Computed values

Compound  Space group  System  Theory  Remark  ω_max(Γ) [1/cm]  expt.
SrAg5  F-43m  on the lattice of CaAg5  DFT (r2SCAN)  without LO-TO splitting  238  -
Zr3HfCN3  Amm2  -  DFT (PBEsol)  without LO-TO splitting  619  -
SrCaBiBr  R3m  -  DFT (r2SCAN)  without LO-TO splitting  172  -
CdZn3Se2Te2  R3m  -  DFT (PBEsol)  without LO-TO splitting  222  -
HfCo2Ga  Fm-3m  -3% uniaxial strain along [111], other dimensions held  MACE-MPA-0 (machine-learned potential)  without LO-TO splitting  240  -
NaKCd2As2  P4mm  -  DFT (PBEsol)  without LO-TO splitting  178  -
bixbyite In2O3  Ia-3  -1.2% biaxial strain in the (001) plane  DFT (PBEsol)  without LO-TO splitting  611  unstrained In2O3 (cubic bixbyite, Ia-3): highest zone-centre phonon = 636.2 cm⁻¹ (single crystal, 10 K, Raman spectroscopy)
Sc2S  P4/nmm  -  PET-OMat-S (machine-learned potential)  without LO-TO splitting  354  -
Ti2Ni  I4/mmm  -  HISS  without LO-TO splitting  331  -
NbW4Mo  C2/m  +3% uniaxial strain along [010]  HISS  without LO-TO splitting  288  -
PbSiS4  I-4  -  PET-OMat-S (machine-learned potential)  without LO-TO splitting  510  -
MgZrIrAl  F-43m  -  hybrid DFT (HSE06)  without LO-TO splitting  341  -
RuNiSn4  R-3m  -  hybrid DFT (HSE06)  without LO-TO splitting  186  -
HgPSeS2  C2/m  on the lattice of ZnPSeS2  HSE06+D3  without LO-TO splitting  607  -
Y2SH4  R-3m  -  vdW-DF-cx  without LO-TO splitting  1285  -
Cs2CaCd2Se4  C2/m  -  r2SCAN+D3(BJ)-ATM  without LO-TO splitting  218  -
WGe2  I4/mmm  -  DFT (r2SCAN)  without LO-TO splitting  272  -
MgPbSeS  I41md  on the lattice of MgCdSeS  DFT (r2SCAN)  without LO-TO splitting  327  -
CaAgGaAl2  I4mm  -  DFT (PBEsol)  without LO-TO splitting  278  -
Re3Si4  I4/mmm  at 16 GPa  DFT (r2SCAN)  without LO-TO splitting  473  -
CsPb2F5  I4/mmm  -  PET-MAD-S 1.6+D3(BJ) (machine-learned potential)  without LO-TO splitting  307  -
Ca2Au  Cmce  -  PET-MAD-S 1.6 (machine-learned potential)  doubtful: it relaxed to a cell whose proportions differ from the given one's by over 8%; without LO-TO splitting  172  -
ordered Cd0.875Zn0.125Se  P3m1  -  DFT (PBEsol)  without LO-TO splitting  220  -
Ni2Al  I4/mmm  on the lattice of Pt2Al  DFT (PBEsol)  without LO-TO splitting  203  -